DFT results

Formula & Symmetry & System & Functional & Remark & Result & experimental value \\
\hline
Zr₆Fe₇Ga₁₆ & I4/mmm & - & DFT (PBE) & - & largest local spin magnetic moment μ_spin 1.790 μ_B & - \\
tavorite LiHFePO₅ & - & FM state & mBJ & - & largest local spin magnetic moment μ_spin 4.255 μ_B & - \\
YNiF₆ & P4₂/mcm & - & PBE+U & - & largest local spin magnetic moment μ_spin 2.350 μ_B & - \\
GdMn₄Zn₈ & I4/mmm & - & PBE+U & - & largest local spin magnetic moment μ_spin 7.080 μ_B & - \\
CeLaTe₆ & - & two-dimensional crystal, biaxial in-plane strain ε = +1% & r2SCAN meta-GGA & - & largest local spin magnetic moment μ_spin 0.875 μ_B & - \\
tetragonal bismuth iron oxide & - & - & DFT-LDA & - & largest local spin magnetic moment μ_spin 3.865 μ_B & BiFeO3 (perovskite, R3c): ordered moment 3.7 μB (for Fe, neutron diffraction) \\
Rb2EuZn7 & Cmcm & - & PBE+U & - & largest local spin magnetic moment μ_spin 6.750 μ_B & - \\
BiFe₂AlO₆ & R3 & under +3.6% shear between [11̄00] and [0001] & mBJ & - & largest local spin magnetic moment μ_spin 4.038 μ_B & - \\
Sr₂NiB₂O₆ & P2₁/c & - & PBE+U & - & largest local spin magnetic moment μ_spin 1.770 μ_B & - \\
pyrochlore Lu₂V₂O₇ & - & - & r2SCAN meta-GGA & - & largest local spin magnetic moment μ_spin 1.020 μ_B & ordered moment 0.95 μB (powder, for V, 5 K, SQUID saturation moment per V) \\
NaLiMn₂O₄ & P2/m & - & DFT (PBE) & - & largest local spin magnetic moment μ_spin 3.609 μ_B & - \\
K₂Ni₃Se₄O₁₂ & C2/m & - & PBE+U & - & largest local spin magnetic moment μ_spin 1.800 μ_B & - \\
Eu6Ir6P17 & I-43m & - & PBE+U & - & largest local spin magnetic moment μ_spin 6.680 μ_B & - \\
CdMnTe₂ & Cm & uniaxially strained by +0.75% along [010] & DFT (PBEsol) & - & largest local spin magnetic moment μ_spin 4.009 μ_B; strain energy Es 0.191 meV/atom; uniaxial stress (+ tensile, − compressive) 0.283 GPa & - \\
CaCuCl₄ & - & two-dimensional crystal & PBE+D3(BJ) & - & largest local spin magnetic moment μ_spin 0.532 μ_B & - \\
MnBiSbTe₄ & - & two-dimensional crystal & DFT (PBEsol) & - & largest local spin magnetic moment μ_spin 4.022 μ_B & - \\
VSSe & - & sheet & HSEsol & - & largest local spin magnetic moment μ_spin 1.154 μ_B & - \\
NaCoS2O8 & Pnnm & - & r2SCAN meta-GGA & - & largest local spin magnetic moment μ_spin 0.010 μ_B & - \\
EuCrSi₃ & P6₃mc & - & PBE+U & - & largest local spin magnetic moment μ_spin 6.660 μ_B & - \\
Ca₇Fe₄Ge₁₃ & P4/m & - & DFT (PBE) & - & largest local spin magnetic moment μ_spin 1.310 μ_B & - \\
Co6BP & C2 & - & DFT (PBE) & - & largest local spin magnetic moment μ_spin 1.380 μ_B & - \\
orthorhombic Ni₃As₂O₈ & - & - & r2SCAN meta-GGA & - & largest local spin magnetic moment μ_spin 1.690 μ_B & - \\
NiPS₃ (nickel hexathiohypodiphosphate) & - & two-dimensional crystal & DFT (PBEsol) & not the ground state & largest local spin magnetic moment μ_spin 1.066 μ_B & - \\
CuMnAlF6 & P-31c & - & r2SCAN meta-GGA & - & largest local spin magnetic moment μ_spin 4.650 μ_B & - \\
MnSe (manganese monoselenide) & R3̄m & ε_biax = +2% in the (112̄0) plane & HSEsol & - & largest local spin magnetic moment μ_spin 4.407 μ_B & - \\
CsNiCl₃ (caesium nickel chloride) & P6₃/mmc & uniaxial ε_[0001] = +2.4%, ε⊥ = 0 & PBEsol+U & - & largest local spin magnetic moment μ_spin 1.704 μ_B; strain energy Es 2.140 meV/atom; uniaxial stress (+ tensile, − compressive) 1.342 GPa & unstrained CsNiCl3 (P63/mmc): ordered moment 0.9 μB (for Ni, neutron diffraction) \\
LiFeS₂O₈ & P2₁ & - & PBE+U & - & largest local spin magnetic moment μ_spin 4.350 μ_B & LiFeS2O8 (P21/c): ordered moment 4.33 μB (for Fe, 1.85 K, neutron powder diffraction) \\
Ag2CoSnO4 & C2/m & spins ferromagnetic & HSE03 & - & largest local spin magnetic moment μ_spin 2.628 μ_B & - \\
NaNi₂SbO₄ & P4/nmm & - & r2SCAN meta-GGA & - & largest local spin magnetic moment μ_spin 1.340 μ_B & - \\
Na4MgMn3F12 & Cmmm & - & PBE+U & - & largest local spin magnetic moment μ_spin 4.670 μ_B & - \\
MnI₂ (manganous iodide) & P3̄m1 & at 4 GPa & DFT-LDA & not the ground state & largest local spin magnetic moment μ_spin 4.331 μ_B & MnI2 (trigonal, P-3m1) at ambient pressure: ordered moment 4.6 μB (for Mn, 1.3 K) \\
magnetite (Fe3O4) & Fd-3m & -1.6% biaxial strain in the (001) plane & DFT (PBEsol) & - & largest local spin magnetic moment μ_spin 3.327 μ_B; strain energy Es 3.743 meV/atom; average in-plane stress (tensile positive) -3.805 GPa & unstrained Fe3O4 (Fd-3m): ordered moment 4 μB (powder, for Fe, 298 K, A (tetrahedral) site, room temperature uncertain) \\